DFT results

Crystal, Space group, System, Method, Result, experiment
Ge2HfO8Sn, C222, "neutral tin-on-germanium antisite defect (SnGe), 36-site supercell", HSE06@PBE, calculated largest spacing between adjacent energy levels near the Fermi level 3.693 eV; calculated HOMO-LUMO energy gap ΔE_HL 3.693 eV, -
K2GeF6 (potassium fluorogermanate), P-3, "neutral vacancy on the fluorine sublattice (VF), 27-site supercell", DFT (r2SCAN), calculated largest spacing between adjacent energy levels near the Fermi level 3.555 eV; calculated HOMO-LUMO energy gap ΔE_HL 1.572 eV, -
Pb2ZrTiO6 (PZT 50/50), P4mm, "substitutional bismuth on the lead site (BiPb), 1/6 substitution", DFT-PBE, calculated largest spacing between adjacent energy levels near the Fermi level 2.191 eV; calculated HOMO-LUMO energy gap ΔE_HL 0.000 eV, -
Bi5SbSeTe8, -, "neutral bismuth-on-tellurium antisite defect (BiTe) (site 2 of 8) in a sheet, 30-site supercell", DFT-PBEsol, calculated largest spacing between adjacent energy levels near the Fermi level 0.719 eV; calculated HOMO-LUMO energy gap ΔE_HL 0.000 eV, -
γ-silicon nitride, -, "substitutional aluminum on the silicon site (AlSi) (6-fold site), 1/12 substitution", hybrid DFT (HSE06), calculated largest spacing between adjacent energy levels near the Fermi level 3.752 eV; calculated HOMO-LUMO energy gap ΔE_HL 0.000 eV; total magnetic moment per cell 0.996 Bohr magnetons; largest local spin magnetic moment μ_spin 0.160 Bohr magnetons, undoped Si3N4 (Fd-3m): band gap 5.05 eV
O4SiSn, P-421m, -, PBE0@PBE, calculated largest spacing between adjacent energy levels near the Fermi level 4.750 eV; calculated HOMO-LUMO energy gap ΔE_HL 4.750 eV, -
SeTe7W4, Pm, -, HSE06@PBE, calculated largest spacing between adjacent energy levels near the Fermi level 1.147 eV; calculated HOMO-LUMO energy gap ΔE_HL 1.147 eV, -
delafossite copper scandium oxide, R-3m, -, PBEsol+U, calculated largest spacing between adjacent energy levels near the Fermi level 2.623 eV; calculated HOMO-LUMO energy gap ΔE_HL 2.623 eV, "optical gap 3.88 eV (3-layer polytype, powder, UV-vis absorption spectra)"
AlN2OTa, Cc, "substitutional titanium on the tantalum site (TiTa), 1/6 substitution", PBE0, calculated largest spacing between adjacent energy levels near the Fermi level 2.665 eV; calculated HOMO-LUMO energy gap ΔE_HL 2.235 eV; total magnetic moment per cell 1 Bohr magnetons; largest local spin magnetic moment μ_spin 0.589 Bohr magnetons, -
AlGaO6Sc2, R3, -, DFT (LDA), calculated largest spacing between adjacent energy levels near the Fermi level 4.373 eV; calculated HOMO-LUMO energy gap ΔE_HL 4.373 eV, -
AsGa7P6, Cm, "substitutional aluminum on the gallium site (AlGa) (site 2 of 4), 1/14 substitution", PW91, calculated largest spacing between adjacent energy levels near the Fermi level 1.329 eV; calculated HOMO-LUMO energy gap ΔE_HL 1.329 eV, -
wurtzite zinc(II) selenide, -, "neutral zinc self-interstitial (Zn_i), 36-site supercell", r²SCAN+D4, calculated largest spacing between adjacent energy levels near the Fermi level 0.762 eV; calculated HOMO-LUMO energy gap ΔE_HL 0.017 eV, "undoped ZnSe (wurtzite, P63mc): band gap 2.8 eV (300 K, direct)"
GeO6Si2, C2, -, DFT (LDA), calculated largest spacing between adjacent energy levels near the Fermi level 4.590 eV; calculated HOMO-LUMO energy gap ΔE_HL 4.590 eV, -
alpha-cristobalite silicon dioxide, -, -, HSE06@PBE, calculated largest spacing between adjacent energy levels near the Fermi level 7.404 eV; calculated HOMO-LUMO energy gap ΔE_HL 7.404 eV, "SiO2 (hexagonal, P3121): band gap 8.9 eV (direct)"
AlAs2Ga, P1, -, revPBE+D3(BJ), calculated largest spacing between adjacent energy levels near the Fermi level 0.778 eV; calculated HOMO-LUMO energy gap ΔE_HL 0.778 eV, -
S3SeSn2, P3m1, "substitutional tellurium on the sulfur site (TeS) (site 3 of 3), 1/12 substitution", PBEsol+D3(BJ), calculated largest spacing between adjacent energy levels near the Fermi level 0.450 eV; calculated HOMO-LUMO energy gap ΔE_HL 0.450 eV, -